First-principles data

Crystal & Symmetry & System & observed & Theory & Calculated band-gap energy [eV] \\
\hline
Bi1 La1 Li1 Lu1 O6 & P2_1, No. 4 & - & - & HSE06 with spin-orbit coupling & 3.79 \\
Al1 Au1 B4 Cd4 F28 & P-1, No. 2 & - & - & r²SCAN+rVV10 & 2.13 \\
magnesium sulfate & I-4, No. 82 & - & - & hybrid DFT (HSE06) & 7.48 \\
In7As5Te3 & R3m & start: r²SCAN & - & GW (G0W0@r²SCAN) & 0.84 \\
tungsten diphosphide & C2/m, No. 12 & - & WP2 (Cmc21): band gap = 0 eV (a metal, no gap) & r²SCANh & 0.00 \\
As1 Mg1 N1 Th1 & R-3m, No. 166 & - & - & DFT (r2SCAN) & 1.64 \\
Cu1 Li15 Ni4 O32 P8 & P1, No. 1 & - & - & r²SCAN+U & 1.35 \\
F7 In1 Pb1 & Pmmn, No. 59 & - & - & HSE06+D3 & 4.74 \\
palmierite-type strontium orthovanadate & - & - & band gap = 3.75 eV (powder, UV-vis diffuse reflectance) & DD-r²SCANH with spin-orbit coupling & 6.63 \\
K6 Mo2 O9 & Fm-3m, No. 225 & - & - & hybrid DFT (HSE06) & 3.10 \\
GeAs2O7 & Pnn2 & - & - & r²SCAN+rVV10 & 3.42 \\
WMoS4 & Pnma & - & WMoS4 (alloy, P63/mmc): band gap = 1.4 eV (photoluminescence at ambient conditions) & DFT (r2SCAN) & 1.24 \\
Al7 Bi1 Cu16 Ga8 Te32 & P-4, No. 81 & - & - & HSEsol & 1.38 \\
Ag1 Cu1 Mg1 Si1 Te4 & Pc, No. 7 & - & - & DD-r²SCANH with spin-orbit coupling & 1.70 \\
Hg4CdS5 & R3m & - & - & HSE06+D3 & 0.67 \\
Bi3 Pd1 & C2/c, No. 15 & - & - & DFT (r2SCAN) & 0.00 \\
Ca1 Ge3 Ni1 & Pm-3n, No. 223 & - & - & DFT (r2SCAN) & 0.00 \\
O1 Sc2 Y2 & P4/mmm, No. 123 & - & - & r²SCAN+rVV10 & 0.00 \\
Co1 Cu1 La2 O6 & P2_1/c, No. 14 & - & - & hybrid DFT (HSE06) & 1.55 \\
Cd3 S2 Te1 & Fdd2, No. 43 & - & - & hybrid DFT (HSE06) & 1.67 \\
Cd31CmAsTe24S7 & Cm, No. 8 & - & - & hybrid DFT (HSE06) & 1.46 \\
Ge1 Li1 Mg7 O32 V15 & Cm, No. 8 & - & - & r²SCAN+U & 1.12 \\
Ag2 F1 I1 & Cmce, No. 64 & - & - & DD-RSH-CAM with spin-orbit coupling & 2.36 \\
BaLaMgFeO5 & P4mm & - & - & hybrid DFT (HSE06) & 3.69 \\
Nb3 O6 Sc1 & P6_3/mcm, No. 193 & - & - & DFT-PBEsol & 0.91 \\
K1 Li1 O1 & P6_3/mmc, No. 194 & - & - & hybrid DFT (HSE06) & 4.19 \\
RaThO3 & Pm-3m & - & - & hybrid DFT (HSE06) & 4.37 \\
Ba2 Cu2 S5 Th1 & C2/m, No. 12 & - & band gap = 1.86 eV (single crystal, single-crystal optical measurement) & an optimally tuned hybrid with spin-orbit coupling & 2.18 \\
Al1 Ge2 Hf3 La1 O18 Sr5 & C2, No. 5 & - & - & hybrid DFT (HSE06) & 6.38 \\
Ga3 K1 Li1 Pt3 Zn2 & P4/nmm, No. 129 & - & - & r²SCAN+rVV10 & 0.00 \\
In1 Li3 O8 V2 & R3, No. 146 & start: r²SCAN & - & GW (G0W0@r²SCAN) & 5.84 \\
Ba3Zr2S7 & P42/mnm & - & band gap = 1.28 eV (single crystal, 295 K, photoluminescence peak) & hybrid DFT (HSE06) & 1.58 \\